Calculated properties

Formula; Symmetry; System; Theory; Remark; Result; observed
GdRu2BGe; Cmcm, #63; -; PBE+U; -; "cell length a 4.027 Å; unit cell dimension b 11.15 Å; c lattice constant 7.313 Å"; -
demicheleite-(Cl) (bismuth sulfochloride); -; uniaxial [001] strain of +4.5%, laterally clamped; GLLB-SC; -; calculated direct band gap 3.369 eV; unstrained BiSCl (Pnma): band gap 1.89 eV (experimental value quoted from Springer Materials)
NaLi7O4; Cm, #8; -0.5% biaxial strain parallel to (010); DFT-PBE; -; calculated direct band gap 4.471 eV; -
MnFeCoNi9; Amm2, #38; -; DFT-PBEsol; -; net spin moment 1.13 μB/atom; -
GaAl; R-3m, #166; (10-10) in-plane biaxial strain of +3%, no out-of-plane cell relaxation; DFT (LDA); -; calculated E_gap 0.00 eV; -
Ti2CrMoAl12; P4/mmm, #123; [100] axis strained uniaxially by +2.25%; MACE-MPA-0 (machine-learned potential); -; "E(ε) − E(0) 2.233 meV per atom; longitudinal stress in uniaxial tension (+) or compression (−) 2.116 GPa"; -
ScInSe3; Cm; -; DFT-PBE; -; "D_calc 5.004 g/cc; average nearest-neighbor distance 2.650 Å; cell length a 13.96 Å; unit cell dimension b 3.963 Å; c lattice constant 9.993 Å; lattice angle β of the conventional cell 107.7 °"; -
Co2NiSi6; P-3m1, #164; -; DFT-PBE; -; volume 12.9 A^3/atom; -
Hf3Zr3O2; C2, #5; +1% biaxial strain parallel to (001); DFT-PBEsol; -; "density of states within about 0.2 eV of the Fermi energy 0.653 states/eV per atom; E(ε) − E(0) 2.761 meV per atom; ⟨σ_∥⟩ (tension positive) 2.720 GPa"; -
TaNbN2; P3m1; -; PET-OMat-S (machine-learned potential); -; volume 13.4 A^3/atom; -
Sn2Si3C2Ge3; R3m, #160; -1.2% biaxial strain parallel to (0001); SevenNet-l3i5 (machine-learned potential); doubtful: it relaxed to a cell whose proportions differ from the given one's by over 8%; volume 19.0 A^3/atom; -
Ge4Si; C2/m, #12; -0.8% biaxial strain parallel to (100); PET-OMat-S (machine-learned potential); -; volume 22.8 A^3/atom; -
SrHfO3 (strontium hafnate); R3m, #160; under 10 GPa pressure; PET-OMAD-S (machine-learned potential); -; volume 13.0 A^3/atom; -
MgCd2ZnTe4; P3m1, #156; -; DFT-PBEsol; -; volume 32.4 A^3/atom; -
RbAuSe; Cmcm; -; DFT-PBE; -; electron effective mass 0.82 m0; -
wurtzite cadmium selenide; -; -; DFT-PBEsol; -; volume 28.3 A^3/atom; volume 28.05 Å³/atom (diffraction)